DFT results

crystal; symmetry; case; measured; method; remark; result
trigonal Ru4IrCo intermetallic; P3m1, no. 156; -2.4% [11-20] uniaxial strain; -; PBEsol+DMFT; -; theoretical bandgap 0.00 eV
CaMgTi2O6; Pmn21; -; -; hybrid DFT (HSE06); doubtful: it includes the strain energy of another functional's geometry; ΔEf -3.16 eV per atom
MgGeO3; R3; -2.4% biaxial strain in the (0001) plane; unstrained MgGeO3 (C2/c): volume 10.88 Å³/atom (293 K, diffraction); DFT (r2SCAN); -; average volume per atom 9.2 Å^3/atom
ZrTi3Co2Ni2Ge4; Pm; at 1.5 GPa; -; DFT (r2SCAN); -; density of states N(E) averaged over approximately EF ± 0.4 eV 0.684 states/eV per atom
orthorhombic CoTaNbSb3 (cobalt tantalum niobium antimonide); I212121, no. 24; -; -; DFT (r2SCAN); -; average volume per atom 19.8 Å^3/atom
tetragonal CoAl2 intermetallic; I4/mmm, no. 139; -; -; MACE-MPA-0 (machine-learned potential); -; average volume per atom 12.6 Å^3/atom
KLaZrSnO6; I-4; -2% biaxial strain in the (110) plane; -; DFT (r2SCAN); doubtful; conduction-band effective mass 1.04 m₀
NiAg3; P63/mmc; -; -; SevenNet-l3i5 (machine-learned potential); -; ΔEf 0.18 eV per atom
cubic ordered NbTiRuAl0.75Ga0.25; P-43m, no. 215; -; -; PET-OMat-S (machine-learned potential); -; bulk modulus B 167 GPa
Rh3Ni3Ag2Al8; P4/mmm; -; -; DFT (PBEsol); -; theoretical bandgap 0.00 eV
triclinic nitrogen; P-1, no. 2; -; -; MACE-MPA-0+D3(BJ) (machine-learned potential); -; average volume per atom 23.5 Å^3/atom
In4GaB2P7; Imm2; +3% biaxial strain in the (010) plane, other dimensions held; -; hybrid DFT (HSE06); -; theoretical bandgap 1.14 eV